Calculated properties

VTaC2 (space group I41/amd), substitutional Mo on the Ta site (Mo_Ta), 1-in-8 replacement / PBEsol / a-axis lattice constant: 4.304 Å / unit-cell parameter c: 8.558 Å / average nearest-neighbor distance at the 6-coordinate dopant site: 2.155 Å / volume change per atom: -0.594 %
Ba2SnTiO6 (space group P4/mmm) / PBEsol / a-axis lattice constant: 5.732 Å / unit-cell parameter c: 4.073 Å / crystal density: 6.667 g/cm³ / average distance from each atom to its closest neighbor: 2.169 Å / average distance from Ba to its 12 nearest neighbors: 2.871 Å
BeCd4Se2Te3 (space group Cm) / r²SCAN / a-axis lattice constant: 22.74 Å / lattice parameter b: 4.370 Å / unit-cell parameter c: 6.232 Å / crystal density: 5.568 g/cm³ / average distance from each atom to its closest neighbor: 2.574 Å / β angle of the conventional unit cell: 105.7 degrees
Sb2S3 (space group C2/m) / PBE+D3(BJ) / a-axis lattice constant: 14.01 Å / lattice parameter b: 3.796 Å / unit-cell parameter c: 9.002 Å / crystal density: 4.734 g/cm³ / average distance from each atom to its closest neighbor: 2.514 Å / β angle of the conventional unit cell: 95.64 degrees; vs expt.: Sb2S3 (orthorhombic, Pnma): density = 4.6 g/cm³
HfTiO4 (space group C2) / PBEsol / a-axis lattice constant: 5.514 Å / lattice parameter b: 5.523 Å / unit-cell parameter c: 5.682 Å / crystal density: 6.336 g/cm³ / average distance from each atom to its closest neighbor: 1.933 Å / β angle of the conventional unit cell: 118.4 degrees; vs expt.: HfTiO4 (Pbcn): density = 7.21 g/cm³
cubic perovskite BaMoO3 / PBEsol / a-axis lattice constant: 4.011 Å; vs expt.: a = 4.04 Å (cubic perovskite)
TaWN2 (space group Imm2) / PBEsol / a-axis lattice constant: 2.897 Å / lattice parameter b: 5.725 Å / unit-cell parameter c: 4.997 Å
BiSbSeTe2, sheet / PBE / a-axis lattice constant: 4.284 Å / thickness d from the bottommost to the topmost atom: 7.199 Å
Ga2SeS (space group P-6m2), substitutional Si on the Ga site (Si_Ga) (next to 1 Ga and 3 S), 1-in-16 replacement / PBE+D3(BJ) / a-axis lattice constant: 3.701 Å / unit-cell parameter c: 15.58 Å / average nearest-neighbor distance at the 4-coordinate dopant site: 2.274 Å / volume change per atom: -0.355 %
In3Al2P2As3 (space group Cm) / r²SCAN / a-axis lattice constant: 13.70 Å / lattice parameter b: 4.138 Å / unit-cell parameter c: 10.11 Å / β angle of the conventional unit cell: 119.3 degrees
MgPbO2 (space group P4mm) / rev-vdW-DF2 / a-axis lattice constant: 3.996 Å / unit-cell parameter c: 13.50 Å / crystal density: 6.089 g/cm³ / average distance from each atom to its closest neighbor: 2.146 Å / average spacing between adjacent layers: 13.50 Å
SrCu2Ge2 (space group I4/mmm) / PBEsol / a-axis lattice constant: 4.200 Å / unit-cell parameter c: 10.14 Å; vs expt.: a = 4.28, c = 10.31 Å
Mg6AgIn (space group P4/mmm), Au substituting for Mg (next to 4 In and 8 Mg), 1 in 24 / PBE / a-axis lattice constant: 4.491 Å / unit-cell parameter c: 8.426 Å / average nearest-neighbor distance at the 12-coordinate dopant site: 3.099 Å / volume change per atom: -1.479 %
tungsten digermanide (space group I4/mmm), substitutional Al on the Ge site (Al_Ge), 1-in-18 replacement / PBE / a-axis lattice constant: 3.342 Å / unit-cell parameter c: 8.285 Å / average nearest-neighbor distance at the 10-coordinate dopant site: 2.741 Å / volume change per atom: -0.264 %
Na6HgSb (space group P-6m2) / PBEsol / a-axis lattice constant: 6.879 Å / unit-cell parameter c: 5.452 Å
GaAlN2 (space group P3m1) / LDA / a-axis lattice constant: 3.125 Å / unit-cell parameter c: 10.11 Å
TaNbAl6 (space group Cmmm) / PBEsol / a-axis lattice constant: 5.411 Å / lattice parameter b: 8.535 Å / unit-cell parameter c: 5.411 Å
CoRh2O4 (space group I41/amd), In substituting for Co, 1 in 4 / PBEsol / a-axis lattice constant: 6.025 Å / unit-cell parameter c: 8.512 Å / average nearest-neighbor distance at the 4-coordinate dopant site: 2.093 Å / volume change per atom: 3.244 %
Se5S (space group C2) / PBE+D3(BJ) / a-axis lattice constant: 12.17 Å / lattice parameter b: 4.144 Å / unit-cell parameter c: 6.977 Å
B11 ZrAg / r²SCAN / a-axis lattice constant: 3.479 Å / unit-cell parameter c: 6.612 Å / crystal density: 8.263 g/cm³ / average distance from each atom to its closest neighbor: 2.907 Å / closest atom–atom distance: 2.875 Å; vs expt.: a = 3.471, c = 6.603 Å (B11)
LiCuPO4 (space group P-1), substitutional F on the O site (F_O) (site 3 of 8), 1-in-16 replacement / PBE / a-axis lattice constant: 5.743 Å / lattice parameter b: 6.121 Å / unit-cell parameter c: 9.452 Å / avg. dopant–NN distance: 1.644 Å / volume change per atom: 0.853 %
Co2Cu (space group P2/m) / PBEsol / a-axis lattice constant: 4.324 Å / lattice parameter b: 2.454 Å / unit-cell parameter c: 6.062 Å / β angle of the conventional unit cell: 91.39 degrees
V3B2 (space group P4/mbm) / r²SCAN / a-axis lattice constant: 5.706 Å / unit-cell parameter c: 3.011 Å / crystal density: 5.911 g/cm³ / average distance from each atom to its closest neighbor: 2.083 Å / closest atom–atom distance: 1.787 Å; vs expt.: a = 5.746, c = 3.032 Å, density = 5.787 g/cm³ (X-ray density)
PtNi3Al4 (space group Cmmm) / PBEsol / a-axis lattice constant: 5.859 Å / lattice parameter b: 11.65 Å / unit-cell parameter c: 2.900 Å / crystal density: 8.040 g/cm³ / average distance from each atom to its closest neighbor: 2.503 Å / closest atom–atom distance: 2.484 Å
InGaTe2 (space group P-6m2) / r2SCAN+D3(BJ) / a-axis lattice constant: 4.186 Å / unit-cell parameter c: 17.49 Å / crystal density: 5.505 g/cm³ / average distance from each atom to its closest neighbor: 2.681 Å / average distance from Ga to its 4 nearest neighbors: 2.633 Å
rhombohedral lanthanum gallate (space group R-3c), substitutional F on the O site (F_O), with 4.17% fluorine / PBE / a-axis lattice constant: 5.621 Å / unit-cell parameter c: 13.71 Å / average nearest-neighbor distance at the 2-coordinate dopant site: 2.206 Å / volume change per atom: 2.559 %
Sc3Cd (space group P63/mmc) / PBE / a-axis lattice constant: 6.420 Å / unit-cell parameter c: 5.187 Å / crystal density: 4.435 g/cm³ / average distance from each atom to its closest neighbor: 3.168 Å / closest atom–atom distance: 3.167 Å
aluminum tantalate (space group C2/m) / PBE / a-axis lattice constant: 12.27 Å / lattice parameter b: 3.812 Å / unit-cell parameter c: 6.514 Å / crystal density: 6.224 g/cm³ / average distance from each atom to its closest neighbor: 1.880 Å / β angle of the conventional unit cell: 107.7 degrees; vs expt.: a = 12.135, b = 3.776, c = 6.449 Å (database entry for the structure in Z. Anorg. Allg. Chem. 596, on the paper's own axes); AlTaO4 (alumotantite, Pbcn): density = 7.47 g/cm³
Bi2Sb4Te9 (space group Cm) / r2SCAN+D3(BJ) / a-axis lattice constant: 20.91 Å / lattice parameter b: 4.315 Å / unit-cell parameter c: 14.40 Å / crystal density: 6.784 g/cm³ / average distance from each atom to its closest neighbor: 3.039 Å / β angle of the conventional unit cell: 129.3 degrees
CoTi (space group Pm-3m) / PBEsol / a-axis lattice constant: 2.933 Å / crystal density: 7.026 g/cm³ / average distance from each atom to its closest neighbor: 2.540 Å / closest atom–atom distance: 2.540 Å; vs expt.: a = 2.99 Å (A2, probably ordered as B2 type)
molybdenum / PBEsol / a-axis lattice constant: 3.129 Å; vs expt.: a = 3.147 Å (bcc, powder, 298 K, filings annealed 1000 C for 3 h)
Ga6InAlN8 (space group P-42m) / PBEsol / a-axis lattice constant: 4.544 Å / unit-cell parameter c: 9.071 Å